## orthorhombic IOTl3 in Pnma, no. 62
r²SCAN+rVV10 results
formation energy: -0.62 eV atom⁻¹

## tetragonal Pd4Pt2Sr3Zn6 in I4/mmm, no. 139
r²SCAN+rVV10 results
formation energy: -0.64 eV atom⁻¹

## tetragonal Lu2MgSe4 in P4122, no. 91
r²SCAN+rVV10 results
formation energy: -1.90 eV atom⁻¹

## orthorhombic Co3La4O10 in Fmm2, no. 42
r²SCAN+U results
formation energy: -2.73 eV atom⁻¹

## orthorhombic I4Na4SSr in Pmmn, no. 59
DFT-r2SCAN results
formation energy: -1.64 eV atom⁻¹

## monoclinic O7Tl2U2 in C2/m, no. 12
DFT-r2SCAN results
formation energy: -2.64 eV atom⁻¹

## monoclinic PRuSe in P21/c, no. 14
r²SCAN+rVV10 results
formation energy: -0.56 eV atom⁻¹

## scheelite-type sodium bismuth tungstate in I-4, no. 82
DFT-r2SCAN results
formation energy: -2.16 eV atom⁻¹

## rhombohedral AgBiS2 (silver bismuth sulfide) in R-3m, no. 166
DFT-r2SCAN results
formation energy: -0.31 eV atom⁻¹
measured: AgBiS2 (phase not stated): formation enthalpy = -118.6 kJ/mol (298 K, EMF)

## monoclinic Cr3Na3O10Ti2 in Cm, no. 8
DFT-r2SCAN results
formation energy: -2.64 eV atom⁻¹

## tetragonal AgTe2Tl in I-42d, no. 122
DFT-r2SCAN results
formation energy: -0.17 eV atom⁻¹
measured: AgTe2Tl (I-4m2): formation enthalpy = -62.1 kJ/mol (298 K, EMF)

## monoclinic BiLi5S4 in P21/m, no. 11
r²SCAN+rVV10 results
formation energy: -1.22 eV atom⁻¹